First-principles data

At the HSE06+D3(BJ) level, TeOBr2 (Pca21) (remark: doubtful: it relaxed to a cell whose proportions differ from the given one's by over 8%; without LO-TO splitting) shows a top optical phonon of 766 cm⁻¹.
At the MS-PBEl level, Co2AlSi2 (P-3m1) (+1% biaxial strain in the (0001) plane) shows a volume of 12.3 Å³ per atom.
According to MACE-MPA-0 (machine-learned potential), ZrIr2 (Cmmm) has a volume of 16.6 Å³ per atom. In the lab, ZrIr2 (Fd-3m) shows a volume of 16.61 Å³/atom (diffraction).
At the rVV10 level, FeSi-type RuSi (P213) (+1.5% uniaxial strain along [001]) shows an energy relative to the unstrained cell of 1.452 meV/atom and a uniaxial stress, positive in tension of 2.246 GPa.
According to DFT (LDA), TiV2SiC4 (P3m1) has a density of states within about 0.2 eV of the Fermi level of 0.404 states/eV per atom.
At the DFT (LDA) level, InGaTe2 (P4/mmm) shows a density of states within about 0.2 eV of the Fermi level of 0.466 states/eV per atom and a mean Fermi velocity of 8.058 10⁵ m/s.
At the DFT-r2SCAN level, InGa2AlSb4 (R3m) shows an energy of formation of -0.23 eV per atom.
According to DFT-PBEsol, TaCoSi (F-43m) has a computed band gap of 1.25 eV.